PdNi3GeSi3 [Pm, no. 6], (100) in-plane biaxial strain of -2.25% / DFT-PBEsol / volume per atom: 12.6 Å3/atom
MnPd2Sb [Pm-3m] / PET-OMat-S (machine-learned potential) / volume per atom: 17.2 Å3/atom [observed: MnPd2Sb (Fm-3m): volume = 16.48 Å³/atom (diffraction)]
La3YO6 [P3m1, no. 156] / MACE-MPA-0 (machine-learned potential) / volume per atom: 15.9 Å3/atom
L10 PtPd [P4/mmm, no. 123], (001) in-plane biaxial strain of -1.5% / MACE-MPA-0 (machine-learned potential) / volume per atom: 15.3 Å3/atom
HfSnC2 [P3m1, no. 156] / DFT-PBE / volume per atom: 16.2 Å3/atom
sodium bismuth disulfide (NaBiS2) [R-3m, no. 166], (0001) in-plane biaxial strain of -1% / PBE+D3(BJ) / volume per atom: 22.9 Å3/atom
In4Se3S [P3m1, no. 156], (0001) in-plane biaxial strain of +0.75% / PET-MAD-S 1.6+D3(BJ) (machine-learned potential) / volume per atom: 28.9 Å3/atom
WC-type vanadium mononitride / PET-MAD-S 1.6 (machine-learned potential) / volume per atom: 8.5 Å3/atom [observed: VN (Fm-3m): volume = 8.82 Å³/atom (293 K, diffraction)]
rutile stannic oxide [P42/mnm, no. 136], (001) in-plane biaxial strain of +2% / rigid-ion Morse (force field) / volume per atom: 12.3 Å3/atom [observed: unstrained SnO2 (P42/mnm): volume = 11.91 Å³/atom (diffraction)]
MnNiTi2O6 [R3, no. 146] / DFT-PBEsol (remark: not the ground state) / volume per atom: 10.1 Å3/atom
TiNbAl2 [Amm2, no. 38] / SevenNet-l3i5 (machine-learned potential) / volume per atom: 16.6 Å3/atom
Ge2C3 [R3m, no. 160] / DFT-PBEsol / volume per atom: 11.0 Å3/atom
Hg4S2SeTe [P3m1, no. 156], (11-20) in-plane biaxial strain of -2% / PET-OMat-S (machine-learned potential) / volume per atom: 29.8 Å3/atom
NbRh [Pmma, no. 51], uniaxially strained by -1% along [010] / DFT-PBEsol / volume per atom: 15.3 Å3/atom [observed: unstrained NbRh (Pmma): volume = 15.25 Å³/atom (diffraction)]
Ga5BAs6 [Cm] / GFN1-xTB (tight binding) / volume per atom: 21.9 Å3/atom
W2MoV3Si3 [I4mm, no. 107] / PET-MAD-S 1.6 (machine-learned potential) / volume per atom: 13.9 Å3/atom
SmCo2Si [Pnma, no. 62] / DFT-PBE / volume per atom: 15.6 Å3/atom
spinel cadmium aluminum selenide / DFT-PBE / volume per atom: 23.5 Å3/atom [observed: CdAl2Se4 (I-4): volume = 25.20 Å³/atom (diffraction)]
In3Ge [Fm-3m] / PET-OMat-S (machine-learned potential) / volume per atom: 25.7 Å3/atom
Ga5P2As3 [R3m], -4.5% biaxial strain in the (0001) plane / DFT-PBE / volume per atom: 21.2 Å3/atom
tungsten diphosphide (WP2) [I4/mmm, no. 139] / PBE+D3(BJ) / volume per atom: 13.3 Å3/atom [observed: WP2 (Cmc21): volume = 14.64 Å³/atom (diffraction)]
rhombohedral germanium monotelluride, 4 GPa / DFT-PBEsol / volume per atom: 25.2 Å3/atom [observed: GeTe (Fm-3m) at ambient pressure: volume = 27.16 Å³/atom (diffraction)]
PtPdSnSi [Pmc21, no. 26], (010) in-plane biaxial strain of -0.5% / DFT-PBEsol / volume per atom: 17.1 Å3/atom
In2Ga2AlN5 [C2221, no. 20], uniaxially strained by -0.5% along [010] / CHGNet 0.3.0+D3(BJ) (machine-learned potential) / volume per atom: 12.8 Å3/atom
InGa3O6 [R-3, no. 148], R-3 ordered phase, 12% dissimilar pairs / DFT-r2SCAN / volume per atom: 10.4 Å3/atom
TiAgAl2 [P4/mmm, no. 123] / EAM (force field) (remark: doubtful: it relaxed to a cell whose proportions differ from the given one's by over 8%) / volume per atom: 17.3 Å3/atom
HfNbSiGeO8 [Cm, no. 8] / DFT-PBE / volume per atom: 11.9 Å3/atom
Al2SiO5 [C2/c, no. 15] / MACE-MPA-0 (machine-learned potential) / volume per atom: 8.7 Å3/atom [observed: Al2SiO5 (P-1): volume = 9.17 Å³/atom (diffraction)]
LaYLu2O6 [R32], at 8 GPa / DFT-PBE / volume per atom: 13.9 Å3/atom
HfFeGe [P-62m, no. 189] / PET-MAD-S 1.6 (machine-learned potential) / volume per atom: 14.9 Å3/atom
GeSiO4 [Cmmm, no. 65], uniaxially strained by -1.2% along [100] / rigid-ion Morse (force field) / volume per atom: 8.8 Å3/atom
HfV2SnO8 [I-42m, no. 121] / PBE+U / volume per atom: 10.7 Å3/atom